Benchmark for gamma-CuCl

### Young's modulus
| source | value | notes |
|---|---|---|
| expt. | 24.8 GPa | - |
| DFT (PBE) | 29.01 GPa | calculated |
| vdW-DF3-opt2 | 22.9 GPa | calculated |
| HSE06 hybrid DFT | 31.3 GPa | calculated |
| DFT (PBEsol) | 29.09 GPa | calculated |
| PET-OMAD-S+D3(BJ) (machine-learned potential) | 20.2 GPa | calculated |
| HSEsol | 32.5 GPa | calculated |
| revPBE+D3 | 16.6 GPa | calculated |
| rev-vdW-DF2 | 18.68 GPa | calculated |
| DFT-LDA | 25.67 GPa | calculated |
| r2SCAN meta-GGA | 26.3 GPa | calculated |
| AM05 | 35.1 GPa | calculated |
| rSCAN | 24.75 GPa | calculated |
| PBE+D3 | 24.5 GPa | calculated |
| MACE-MPA-0 (machine-learned potential) | 25.85 GPa | calculated |

### Bulk modulus
| source | value | notes |
|---|---|---|
| expt. | 40 GPa | cubic ZnS type, mean cation polyhedral modulus, equals crystal's by symmetry |
| PW91 | 50.08 GPa | calculated |
| HSE06 hybrid DFT | 46.1 GPa | calculated |
| r²SCANh | 54.6 GPa | calculated |
| PBE0 | 46.7 GPa | calculated |
| DFT-LDA | 74.3 GPa | calculated |
| revPBE+D3 | 56.8 GPa | calculated |
| rSCAN | 58.2 GPa | calculated |
| DFT (PBEsol) | 62.64 GPa | calculated |
| PET-OMat-S (machine-learned potential) | 51.9 GPa | calculated |
| r2SCAN meta-GGA | 57 GPa | calculated |
| revTPSS | 53.9 GPa | calculated |
| DFT (PBE) | 49.07 GPa | calculated |
| vdW-DF-cx | 59.4 GPa | calculated |
| r²SCAN0 | 51.7 GPa | calculated |

### Pressure slope of the gap
| source | value | notes |
|---|---|---|
| expt. | 18 meV/GPa | - |
| r2SCAN meta-GGA | 37.6 meV/GPa | calculated |

### C11
| source | value | notes |
|---|---|---|
| expt. | 45.4 GPa | single crystal, 300 K |
| expt. | 45.5 GPa | cubic |
| PBE0 | 54.9 GPa | calculated |
| B3LYP | 49.7 GPa | calculated |
| BEEF-vdW | 47.1 GPa | calculated |
| BLYP | 48.7 GPa | calculated |
| DFT (PBEsol) | 70.46 GPa | calculated |
| r2SCAN meta-GGA | 64 GPa | calculated |
| MACE-MPA-0 (machine-learned potential) | 44.16 GPa | calculated |
| HSEsol | 64.6 GPa | calculated |
| revTPSS | 59.4 GPa | calculated |
| DFT-LDA | 83.7 GPa | calculated |
| revPBE+D3 | 61 GPa | calculated |
| SevenNet-0 (machine-learned potential) | 69.98 GPa | calculated |
| PW91 | 57.98 GPa | calculated |
| HSE06 hybrid DFT | 54.3 GPa | calculated |

### Highest zone-center phonon (calculated without LO-TO splitting)
| source | value | notes |
|---|---|---|
| expt. | 166 cm⁻¹ | 4.2 K, inelastic neutron scattering |
| PBE0 | 147 cm⁻¹ | calculated |
| DFT (PBEsol) | 168 cm⁻¹ | calculated |
| DFT (PBE) | 133.2 cm⁻¹ | calculated |
| optB88-vdW | 144 cm⁻¹ | calculated |
| r2SCAN meta-GGA | 156 cm⁻¹ | calculated |
| rev-vdW-DF2 | 148 cm⁻¹ | calculated |
| BEEF-vdW | 109 cm⁻¹ | calculated |
| BLYP | 101 cm⁻¹ | calculated |
| RPBE | 98 cm⁻¹ | calculated |
| PBE+D3(BJ) | 165.1 cm⁻¹ | calculated |
| HSE06 hybrid DFT | 146 cm⁻¹ | calculated |
| revPBE+D3 | 170 cm⁻¹ | calculated |
| DFT-LDA | 190 cm⁻¹ | calculated |
| r²SCAN-L | 145 cm⁻¹ | calculated |

### Volume
| source | value | notes |
|---|---|---|
| expt. | 19.90 Å³/atom | diffraction |
| PET-MAD-S 1.6 (machine-learned potential) | 19.12 Å³/atom | calculated |
| MS2 | 19.33 Å³/atom | calculated |
| rSCAN | 19.22 Å³/atom | calculated |
| LAK | 20.5 Å³/atom | calculated |
| revTPSS | 19.36 Å³/atom | calculated |
| SCAN | 19.09 Å³/atom | calculated |
| DFT (PBEsol) | 18.56 Å³/atom | calculated |
| vdW-DF2 | 22.1 Å³/atom | calculated |
| PW91 | 19.9 Å³/atom | calculated |
| PBE0 | 20.14 Å³/atom | calculated |
| PET-OMat-S (machine-learned potential) | 19.72 Å³/atom | calculated |
| r2SCAN meta-GGA | 19.22 Å³/atom | calculated |
| HSE06 hybrid DFT | 20.2 Å³/atom | calculated |
| DFT (PBE) | 20 Å³/atom | calculated |